Pb3Mg2S4Se (#160) | HSE06 | calculated minimum direct band gap 1.974 eV
Ca3BeN2O (P4/mmm) | TPSS | calculated minimum direct band gap 1.387 eV
AuH4WNS4 (#82), in the unit cell of AgH4WNS4 | r2SCAN+rVV10 | calculated minimum direct band gap 1.863 eV
Hg3ZnSe4 (I-42m) | HSE06 | calculated minimum direct band gap 0.369 eV | hole effective mass (harmonic mean over directions) 0.088 m_e
Mo2SSe2Te (#160), biaxial ε∥ = -1.2%, (0001) plane | HSE06+D3(BJ) | calculated minimum direct band gap 1.203 eV
Pb3GeSe4 (#166), in the unit cell of Pb3SnSe4 | r2SCAN | calculated minimum direct band gap 0.608 eV
Sn3Pb3Se2Te4 (#12), biaxial ε∥ = +1.5%, (010) plane | mBEEF | calculated minimum direct band gap 0.381 eV
CuAu-type In0.5Ga0.5P, +0.5% strain applied along the [001] axis | TASK | calculated minimum direct band gap 2.042 eV; vs measured: unstrained In0.5Ga0.5P (alloy, F-43m): band gap = 1.92 eV (298 K, totally disordered alloy, near 1:1 Ga:In)
Ag2CaS2 (#164) | M08-SO | calculated minimum direct band gap 3.845 eV
beta-SrBr2 | HSE06 | calculated minimum direct band gap 5.666 eV
HfGa2MgO6 (#146) | AK13 | calculated minimum direct band gap 4.850 eV
trirutile-type Ta2MgO6, (001)-plane biaxial strain: +3%, cell clamped out of plane | HSE06 | calculated minimum direct band gap 4.239 eV; vs measured: unstrained Ta2MgO6 (P42/mnm): band gap = 4.28 eV (absorption edge in optical transmission)
trirutile Bi2MgO6 | r2SCAN+rVV10 (remark: doubtful: the gap is so narrow that the bands may be crossed or inverted) | calculated minimum direct band gap 0.019 eV; vs measured: optical gap = 1.8 eV (diffuse reflectance)
Sn4TiS4Se6 (P3m1), at 2 GPa | r2SCAN | calculated minimum direct band gap 0.610 eV
Ga2AlB2N5 (Imm2) | rVV10 | calculated minimum direct band gap 2.988 eV
Ca6Te2S3Se (C2), on the lattice of Sr6Te2S3Se | LDA | calculated minimum direct band gap 2.203 eV
Cu2CaGeTe4 (I-42m) | HSE03 | calculated minimum direct band gap 1.360 eV
AuAgBr2Cl2 (#2), biaxial ε∥ = -4.5%, (001) plane | HSE06+D3(BJ) | calculated minimum direct band gap 1.345 eV
SnZnNa2Cl6 (#146), in the unit cell of Na2CdSnCl6 | r2SCANh | calculated minimum direct band gap 4.106 eV
half-Heusler ZnLiP | LDA | calculated minimum direct band gap 1.728 eV
AgNCO (#63), (010)-plane biaxial strain: +1.6%, cell clamped out of plane | RS-DDH | calculated minimum direct band gap 4.279 eV
PbBe4SSe4 (I-4m2) | r2SCAN | calculated minimum direct band gap 1.094 eV
GeCl3 (#148) | HISS | calculated minimum direct band gap 5.458 eV
Ga2AlAg3O6 (#12), +1% strain applied along the [001] axis | DD-r2SCANH | calculated minimum direct band gap 2.965 eV
Al2AuAgO4 (#187), +1% strain applied along the [0001] axis | PBEsol+D3 | calculated minimum direct band gap 1.985 eV
RbLiO2 (P63/mmc) | WC | calculated minimum direct band gap 1.266 eV
ZnCdMg2Se4 (#111), in the unit cell of Mg2CdZnS4 | r2SCAN+D3(BJ)-ATM | calculated minimum direct band gap 2.834 eV
Al2BP2As (#119) | HSE06 | calculated minimum direct band gap 1.638 eV
AlInSbBi (Pmm2), -1.6% biaxial strain in the (010) plane | r2SCAN (remark: doubtful: the gap is so narrow that the bands may be crossed or inverted) | calculated minimum direct band gap 0.016 eV
MgCaSrSe3 (#15) | CAM-B3LYP | calculated minimum direct band gap 5.818 eV
ordered BaS0.5Se0.5 (#123), in the unit cell of Sr2SSe | r2SCAN | calculated minimum direct band gap 2.058 eV
InScYN3 (#44), biaxial ε∥ = -1%, (001) plane | WC | calculated minimum direct band gap 1.386 eV